Calculated properties

Cu3Pd3Au6In4 (space group Fmmm) | PET-OMAD-S (machine-learned potential) | formation energy from the elements: -0.23 eV/atom
ordered Ba0.8Ca0.2Te, slab model of the (11-20) surface, parent-cubic {110} orientation, thickness of about 10 Å, with replacement of the outermost barium by lead | DFT-HSE06 | ionisation energy: 5.42 eV
NiSb2Tb (space group P4/nmm, tetragonal), (100)-oriented surface, film thickness 8.6 Å | DFT-PBEsol | E_vac − E_F: 3.92 eV
NNiSiSr (space group P4/nmm, tetragonal), arsenic replacing nitrogen (As_N), substituted fraction x = 1/8 | DFT-HSE06 | N(E) within ~0.4 eV of E_F: 0.258 states/eV per atom
ordered ZrSb0.5As0.25P0.25 (space group P-3m1, trigonal), (11-20)-oriented surface, film thickness 9.6 Å | DFT-HSE06 | theoretical bandgap energy: 0.00 eV
germanium monosulfide (GeS), neutral sulfur vacancy defect (Vac_S) in a sheet, cell size N_atoms = 32 | HISS | theoretical width of the largest electronic gap close to E_F: 1.871 eV | theoretical occupied-unoccupied gap: 1.871 eV
ordered NbW0.5Mo0.5Se4 (space group P-6m2, hexagonal), bismuth replacing niobium (Bi_Nb), substituted fraction x = 1/6 | rVV10 | N(E) within ~0.4 eV of E_F: 0.374 states/eV per atom
CaCoNiSi2 (space group I-4m2, tetragonal), (100)-oriented surface, film thickness 3.9 Å | PET-OMat-S (machine-learned potential) | surface energy σ: 1.43 J/m²
ordered Ga0.5Al0.5P0.75As0.25 (space group P3m1, trigonal) | DFT-r2SCAN | volume per atom: 21.0 Å³/atom
BaCaZn2Ga2 (space group P-3m1), Cd substituting for Ga, 1 in 8 | PET-MAD-S 1.6 (machine-learned potential) | substitutional energy: 0.41 eV
tantalum(IV) sulfide (TaS2) (space group R-3m, rhombohedral), indium replacing tantalum (In_Ta), 25% In doping | r2SCAN+D3(BJ) | N(E) within ~0.4 eV of E_F: 0.341 states/eV per atom
Hf3PtS8, isolated sheet | DFT-r2SCAN | lattice constant a: 3.625 Å | cell parameter along the b axis: 12.26 Å | thickness t measured between outermost atomic centres: 3.011 Å
hafnium trisulfide (HfS3) (space group P2_1/m, monoclinic), lanthanum replacing hafnium (La_Hf), substituted fraction x = 1/8 | PET-OMat-S+D3(BJ) (machine-learned potential) | substitutional energy: 0.14 eV
TiRh2Fe (space group C2/m) | DFT-PBEsol | N(E) within ~0.4 eV of E_F: 1.110 states/eV per atom | spin polarisation in the vicinity of the Fermi level: -23.46 % | G_Hill: 96.61 GPa | modulus of elasticity (Hill average): 250.1 GPa | largest local magnetic moment (spin contribution): 2.222 Bohr magnetons | Poisson's ratio (Hill): 0.294
chalcopyrite silver indium diselenide | DFT-PBEsol | volume per atom: 27.2 Å³/atom [measured: volume = 27.00 Å³/atom (diffraction)]
AsFLaRh (space group P4/nmm, tetragonal), (100)-oriented surface, film thickness 12.0 Å | DFT-PBEsol | surface energy σ: 1.08 J/m²
Ag2ScZn (space group P4mm, tetragonal), (110)-oriented surface, film thickness 11.7 Å | DFT-r2SCAN | E_vac − E_F: 3.99 eV
NaLi2LaP2 (space group P-3m1), (11-20) surface, 10.7 Å film | optB86b-vdW | CBM depth below vacuum: 2.92 eV
HfN3NbTi (space group P3m1, trigonal), carbon replacing nitrogen (C_N) (next to 3 Hf and 3 Nb), substituted fraction x = 1/27 | DFT-r2SCAN | lattice constant a: 3.123 Å | unit-cell parameter c: 7.597 Å | average nearest-neighbor distance at the 6-coordinate dopant site: 2.181 Å | relative change in mean atomic volume: 0.522 %
ordered Sr0.2Ca0.8S (space group C2/m, monoclinic), (100)-oriented surface, film thickness 11.6 Å | DFT-r2SCAN | theoretical bandgap energy: 1.84 eV
ScAgZn2 (space group F-43m) | PET-OMat-S (machine-learned potential) | volume per atom: 17.1 Å³/atom
cinnabar-type cadmium telluride (space group P3_121, trigonal), rhodium replacing cadmium (Rh_Cd), substituted fraction x = 1/12 | r2SCAN+rVV10 | substitutional energy: 1.60 eV
ordered W0.6Mo0.4 (space group R-3m, rhombohedral), (0001)-oriented surface, film thickness 9.1 Å | EAM (force field) | surface energy σ: 3.33 J/m²
trirutile zinc tantalate, sodium replacing tantalum (Na_Ta), substituted fraction x = 1/8 | PET-OMat-S+D3(BJ) (machine-learned potential) | substitutional energy: 12.26 eV
Ga5NiSc (space group P4/mmm, tetragonal), neutral gallium antisite on the nickel site (Ga_Ni), vs. pure elements, 28 atoms/cell | SevenNet-l3i5 (machine-learned potential) | E_form: 1.86 eV
delafossite copper gallium oxide (space group R-3m, rhombohedral), phosphorus replacing gallium (P_Ga), 25% P doping | DFT-r2SCAN | absorption edge at α = 10 μm⁻¹: 2.911 eV | reflectivity at 589 nm: 21.23 % | refractive index at 589 nm: 2.679 | extinction coefficient k at 589 nm: 0.265 | refractive index at 193 nm: 1.789 | extinction coefficient k at 193 nm: 0.967
Ba2Cu2O3 (space group C2/m, monoclinic), (100)-oriented surface, film thickness 6.5 Å | DFT-PBEsol | surface energy σ: 0.52 J/m²
CuMgSb (space group P6_3mc, hexagonal) | DFT-r2SCAN | N(E) within ~0.2 eV of E_F: 0.084 states/eV per atom
BiSe2Cl4 (space group P-1) | rev-vdW-DF2 | formation energy from the elements: -0.73 eV/atom
cubic barium fluoride | DFT-HSE06 | theoretical width of the largest electronic gap close to E_F: 8.738 eV | theoretical occupied-unoccupied gap: 8.738 eV [measured: band gap = 10.6 eV (probably a direct gap, at 298 K, by two-photon absorption)]
Mo3W4 (space group R3m, rhombohedral), (11-20)-oriented surface, film thickness 6.7 Å | DFT-HSE06 | theoretical bandgap energy: 0.00 eV
ordered Hf2TiSi1.5Ge0.5 (space group Amm2, orthorhombic) | DFT-r2SCAN | bulk modulus: 152 GPa